## zincblende SiGe
r²SCAN results
B_0: 84 GPa

## paraelectric LiNbO3
GGA-PBEsol results
calculated energy band gap: 2.5 eV
observed: LiNbO3 (R3c): band gap 4.0 eV (approximate)

## Pb2SSe (R-3m)
LDA results
volume: 26 Å³/atom

## WMoAl10 (P312), ε_[1-100] = -0.5%, uniaxial
GGA-PBE results
near-Fermi-level density of states (DOS, window half-width ≈ 0.4 eV): 0.193 states/eV per atom
energy relative to the unstrained structure: 0.272 meV atom⁻¹
longitudinal stress in uniaxial tension (+) or compression (−): -1.065 GPa

## Li3Co4O4F3 (I4/mmm), biaxially strained by +2% in the (001) plane
LDA results
near-Fermi-level density of states (DOS, window half-width ≈ 0.4 eV): 0.801 states/eV per atom
degree of spin polarisation around E_F: -78.00 %
maximum local spin moment: 2.572 Bohr magnetons

## WSeTe, sheet, uniaxial ε = +1.5% along the shortest lattice translation
HSE06@PBE results
calculated energy band gap: 1.9 eV

## SnPtS4 (P2/m)
PET-OMat-S+D3(BJ) (machine-learned potential) results
volume: 20 Å³/atom

## hexagonal FeGe (P6/mmm)
GGA-PBEsol results
volume: 14 Å³/atom
observed: FeGe (P213): volume 12.89 Å³/atom (diffraction)

## ScAgSe2 (P212121), using the LuAgSe2 cell parameters
GGA-PBEsol results
calculated minimum vertical band gap: 0.690 eV

## cubic BaZrO3 (Pm-3m), +2% biaxial strain in the (111) plane
GW (G0W0 from PBE) results
calculated minimum vertical band gap: 4.545 eV
observed: unstrained BaZrO3 (cubic perovskite, Pm-3m): smallest direct gap 5.3 eV (Γ-Γ)

## WC-type NbN, ε_[0001] = +1%, uniaxial
GGA-PBEsol results
volume: 11 Å³/atom
observed: unstrained NbN (P-6m2): volume 10.44 Å³/atom (diffraction)

## GaPSe4 (I-4)
revPBE+D3(BJ) results
remark: doubtful: it relaxed to a cell whose proportions differ from the given one's by over 8%
volume: 24 Å³/atom

## Mg2CdZnTe4 (P3m1), P3m1 ordering, 30% unlike pairs
GGA-PBEsol results
volume: 32 Å³/atom

## Na2Bi2S3Se (Imm2), ε_[010] = -3.6%, uniaxial
GGA-PBE results
calculated minimum vertical band gap: 0.701 eV

## zincblende ZnSe (F-43m), biaxially strained by +2% in the (111) plane
GGA-PBE results
calculated minimum vertical band gap: 0.937 eV
observed: unstrained ZnSe (F-43m): band gap 2.69 eV (direct)

## Co2PdNi2 (R-3m), +2% biaxial strain in the (0001) plane
GGA-PBE results
calculated energy band gap: 0.0 eV

## SrMnNi2Au2 (Pnma)
GGA-PBE results
maximum local spin moment: 3.540 Bohr magnetons

## TiSiO4 (P63mc), +1% (0001) biaxial strain, out-of-plane dimension fixed
GGA-PBEsol results
average nearest-neighbor distance ⟨d_NN⟩: 1.671 angstrom
shortest O nearest-neighbour distance: 1.644 angstrom
longest O–X distance (X = first-shell neighbor): 1.814 angstrom

## PbCdSSe (P3m1), ε_[11-20] = +1%, uniaxial
LDA results
calculated minimum vertical band gap: 0.689 eV

## Co2NiSi6 (I4/mmm), ε_[100] = +1%, uniaxial
MACE-MPA-0 (machine-learned potential) results
remark: without LO-TO splitting
highest Γ-point phonon frequency: 366 cm^-1

## CdFeF4 (P4/mmm)
r²SCAN results
maximum local spin moment: 3.723 Bohr magnetons

## B2NP (Cmm2)
HSE06@PBE results
calculated energy band gap: 1.4 eV

## HfTiSi2 (Pmn21)
GGA-PBEsol results
unit-cell parameter a: 3.687 angstrom
b-axis length: 6.641 angstrom
unit-cell parameter c: 5.098 angstrom
mass per unit volume: 7.516 g/cc
average nearest-neighbor distance ⟨d_NN⟩: 2.513 angstrom
shortest Hf nearest-neighbour distance: 2.655 angstrom

## LiPt6Zn (P4/mmm)
GGA-PBEsol results
formation energy: -0.3 eV/atom